First-principles data

DFT-PBEsol predicts that Al3InGa4P6Sb2 (Pm) has a volume of 22.8 Å³ per atom.

DFT-PBEsol predicts that ZrWCoSi2 (I-4m2) has a volume of 14.9 Å³ per atom.

DFT-PBEsol predicts that Nb4BSi (P4/mcc) has a volume of 14.7 Å³ per atom.

DFT-r2SCAN predicts that PdAuAgSn2 (P3m1) has a volume of 20.6 Å³ per atom.

DFT-PBEsol predicts that Ga4AlAsP4 (Imm2) has a volume of 20.6 Å³ per atom.

r2SCAN+rVV10 gives FeNiZn2 (P4/mmm) a volume of 12.0 Å³ per atom.

DFT-r2SCAN gives Co4V2SiGe3 (Amm2) a volume of 13.5 Å³ per atom.

r2SCAN+D3(BJ)-ATM predicts that SrRhAuGa2 (P4/nmm) has a volume of 19.9 Å³ per atom.

PET-OMat-S (machine-learned potential) gives Hf5Fe4Zn (P4/mmm) a volume of 15.9 Å³ per atom.

EAM (force field) predicts that titanium aluminide (R-3m) has a volume of 17.5 Å³ per atom.

DFT-r2SCAN gives AuAg4Al (Cmmm) a volume of 16.9 Å³ per atom.

DFT-PBEsol predicts that Mg4Hf4SbAs3 (Amm2) has a volume of 20.4 Å³ per atom.

SevenNet-0 (machine-learned potential) gives Zn3BiI3 (Pm) a volume of 37.2 Å³ per atom.

PET-OMat-S (machine-learned potential) predicts that Cu2Al4AsPSe4 (C222) has a volume of 22.1 Å³ per atom.

DFT-PBEsol predicts that Ta3Mo (C2/m) has a volume of 17.0 Å³ per atom.

MACE-MPA-0 (machine-learned potential) gives Mn2CoNi12 (C2/m) a volume of 11.1 Å³ per atom.

HSEsol predicts that MoW3Cr9 (R3m) has a volume of 12.4 Å³ per atom.

SevenNet-l3i5 (machine-learned potential) gives PdTl2F6 (P-3m1) a volume of 17.2 Å³ per atom.

DFT-PBEsol gives TaCo3 (I4/mmm) a volume of 11.8 Å³ per atom. In experiments on TaCo3 (Pm-3m), the volume is 12.36 Å³/atom (diffraction).

PET-OMAD-S (machine-learned potential) gives Hf2ZnIn (P4/mmm) a volume of 19.1 Å³ per atom.

DFT-r2SCAN predicts that K4CuAgSb2 (C2/m) has a volume of 33.3 Å³ per atom.

rev-vdW-DF2 gives Mo2STe2Se (Pm) a volume of 22.7 Å³ per atom.

SevenNet-0 (machine-learned potential) gives La4Y4SnGe3O2 (Amm2) a volume of 25.4 Å³ per atom.

DFT-PBEsol gives K2Li2TiSe4 (C222) a volume of 26.3 Å³ per atom.